DFT results

| Compound | Space group | System | Functional | Result | experiment |
|---|---|---|---|---|---|
| orthorhombic MgSiN2 | - | - | PBE | a-axis lattice constant 5.309 angstrom; cell length b 6.495 angstrom; lattice parameter c 5.027 angstrom; theoretical density 3.081 g/cm^3; mean nearest-neighbor separation 1.836 angstrom | a = 5.271, b = 6.469, c = 4.984 Å (10 K, time-of-flight neutron powder diffraction, on the paper's own axes), density 3140 kg/m³ (ceramic, 300 K) |
| Y2Fe5Ni5 intermetallic | Amm2, orthorhombic | - | PBE | a-axis lattice constant 8.030 angstrom; cell length b 4.853 angstrom; lattice parameter c 8.734 angstrom; theoretical density 7.322 g/cm^3; mean nearest-neighbor separation 2.505 angstrom; minimum first-shell distance around Y 2.825 angstrom | - |
| Cr3SnO8 | C2/m | - | LDA | a-axis lattice constant 8.812 angstrom; cell length b 5.923 angstrom; lattice parameter c 4.483 angstrom; theoretical density 5.715 g/cm^3; mean nearest-neighbor separation 1.885 angstrom; conventional unit cell angle β 90.31 ° | - |
| TlGaSSe | P3m1, trigonal | - | PBE+D3(BJ) | a-axis lattice constant 3.866 angstrom; lattice parameter c 16.09 angstrom; theoretical density 6.141 g/cm^3; mean nearest-neighbor separation 2.544 angstrom; minimum first-shell distance around S 2.433 angstrom; longest S–X distance (X = first-shell neighbor) 2.586 angstrom | - |
| La2Zn17 | R-3m | +1.5% uniaxial strain along [1-100] | PBE | a-axis lattice constant 9.225 angstrom; lattice parameter c 13.30 angstrom; theoretical density 7.127 g/cm^3; mean nearest-neighbor separation 2.669 angstrom; minimum first-shell distance around La 3.173 angstrom; longest La–X distance (X = first-shell neighbor) 3.513 angstrom | unstrained La2Zn17 (R-3m): a = 9.132, c = 13.334 Å (diffraction) |
| Sb4As3I3 | C2/m, monoclinic | +1% equibiaxial strain in (001) | PBE+D3(BJ) | a-axis lattice constant 21.48 angstrom; cell length b 4.063 angstrom; lattice parameter c 6.850 angstrom; theoretical density 6.076 g/cm^3; mean nearest-neighbor separation 2.809 angstrom; minimum first-shell distance around Sb 2.809 angstrom | - |
| NbMoGe2Si2 | Pm, monoclinic | +1.5% equibiaxial strain in (001) | r2SCAN | a-axis lattice constant 6.395 angstrom; cell length b 3.442 angstrom; lattice parameter c 8.661 angstrom; theoretical density 6.801 g/cm^3; mean nearest-neighbor separation 2.577 angstrom; minimum first-shell distance around Mo 2.548 angstrom | - |
| TaPt3S6Se2 | P2/m | -1% biaxial strain in the (100) plane | PBE+D3(BJ) | a-axis lattice constant 5.294 angstrom; cell length b 3.527 angstrom; lattice parameter c 12.08 angstrom; theoretical density 8.221 g/cm^3; mean nearest-neighbor separation 2.425 angstrom; minimum first-shell distance around Pt 2.374 angstrom | - |
| rubidium copper vanadium oxide (RbCuVO4) | P31c, trigonal | - | PBE+U | a-axis lattice constant 5.534 angstrom; lattice parameter c 9.583 angstrom | - |
| W3Mo2 intermetallic | Fmmm, orthorhombic | -1% equibiaxial strain in (001) | PBEsol | a-axis lattice constant 3.114 angstrom; cell length b 4.407 angstrom; lattice parameter c 22.45 angstrom; theoretical density 16.03 g/cm^3; mean nearest-neighbor separation 2.698 angstrom; minimum first-shell distance around Mo 2.698 angstrom | - |
| ruthenium germanide (RuGe2) | Cmce, orthorhombic | -1% equibiaxial strain in (001) | r2SCAN | a-axis lattice constant 11.70 angstrom; cell length b 5.667 angstrom; lattice parameter c 5.816 angstrom; theoretical density 8.483 g/cm^3; mean nearest-neighbor separation 2.523 angstrom; minimum first-shell distance around Ge 2.466 angstrom | - |
| La2PdCuSb4 | P-4m2 | -1.5% biaxial strain in the (001) plane | PBEsol | a-axis lattice constant 4.350 angstrom; lattice parameter c 10.20 angstrom; theoretical density 8.040 g/cm^3; mean nearest-neighbor separation 2.907 angstrom; minimum first-shell distance around Cu 2.658 angstrom; longest Cu–X distance (X = first-shell neighbor) 2.658 angstrom | - |
| TiMoGeSi3 | C2, monoclinic | - | PBEsol | a-axis lattice constant 4.709 angstrom; cell length b 8.289 angstrom; lattice parameter c 4.882 angstrom; theoretical density 5.974 g/cm^3; mean nearest-neighbor separation 2.522 angstrom; conventional unit cell angle β 118.7 ° | - |
| magnesium zinc oxide (MgZnO2) | Cm, monoclinic | 56% unlike-species pairs, Cm ordering | PBEsol | a-axis lattice constant 11.72 angstrom; cell length b 3.269 angstrom; lattice parameter c 7.656 angstrom; theoretical density 4.261 g/cm^3; mean nearest-neighbor separation 1.969 angstrom; conventional unit cell angle β 104.0 ° | - |
| potassium silver chromium oxide (K3AgCr2O8) | P-3m1, trigonal | - | PBE | a-axis lattice constant 5.942 angstrom; lattice parameter c 7.665 angstrom; theoretical density 3.239 g/cm^3; mean nearest-neighbor separation 1.944 angstrom; minimum first-shell distance around Ag 2.415 angstrom; longest Ag–X distance (X = first-shell neighbor) 2.415 angstrom | - |
| ScInO3 | P63/mmc | - | PBEsol | a-axis lattice constant 3.479 angstrom; lattice parameter c 12.22 angstrom; theoretical density 5.388 g/cm^3; mean nearest-neighbor separation 2.103 angstrom; minimum first-shell distance around O 2.009 angstrom; longest O–X distance (X = first-shell neighbor) 2.204 angstrom | - |
| BaFe2N2O8 | P1, triclinic | - | PBE+U | a-axis lattice constant 4.751 angstrom; cell length b 4.752 angstrom; lattice parameter c 8.093 angstrom | - |
| LaSc2S4Br | P4/mmm, tetragonal | - | PBEsol | a-axis lattice constant 4.771 angstrom; lattice parameter c 10.04 angstrom; theoretical density 3.175 g/cm^3; mean nearest-neighbor separation 2.557 angstrom | - |
| zirconium titanium oxide (ZrTi3O8) | Pmmm, orthorhombic | - | PBEsol | a-axis lattice constant 3.027 angstrom; cell length b 6.580 angstrom; lattice parameter c 6.602 angstrom; theoretical density 4.582 g/cm^3; mean nearest-neighbor separation 1.964 angstrom | - |
| K2CaH2Cl2 | P4/mmm | - | PBE+D3(BJ) | a-axis lattice constant 4.410 angstrom; lattice parameter c 9.297 angstrom; theoretical density 1.756 g/cm^3; mean nearest-neighbor separation 2.621 angstrom | - |
| TiNb3CN3 | P4/mmm, tetragonal | -2% equibiaxial strain in (001) | r2SCAN | a-axis lattice constant 4.304 angstrom; lattice parameter c 4.440 angstrom; theoretical density 7.684 g/cm^3; mean nearest-neighbor separation 2.152 angstrom; minimum first-shell distance around Nb 2.152 angstrom; longest Nb–X distance (X = first-shell neighbor) 2.220 angstrom | - |
| indium gallium selenide (InGaSe2) | - | freestanding sheet | PBE | a-axis lattice constant 3.939 angstrom; mean nearest-neighbor separation 2.592 angstrom; thickness t measured between outermost atomic centres 5.125 angstrom; minimum first-shell distance around In 2.643 angstrom; longest In–X distance (X = first-shell neighbor) 2.644 angstrom | - |
| tantalum molybdenum nitride (TaMo2N3) | P-6m2, hexagonal | uniaxially strained by -1% along [0001] | PBEsol | a-axis lattice constant 2.862 angstrom; lattice parameter c 16.93 angstrom; theoretical density 11.47 g/cm^3; mean nearest-neighbor separation 2.166 angstrom; minimum first-shell distance around N 2.148 angstrom; longest N–X distance (X = first-shell neighbor) 2.205 angstrom | - |
| Sr2PbMgNb2O9 | P-3m1 | at 20 GPa | PBE | a-axis lattice constant 5.511 angstrom; lattice parameter c 6.752 angstrom; theoretical density 6.888 g/cm^3; mean nearest-neighbor separation 2.088 angstrom; minimum first-shell distance around Mg 1.952 angstrom; longest Mg–X distance (X = first-shell neighbor) 1.952 angstrom | - |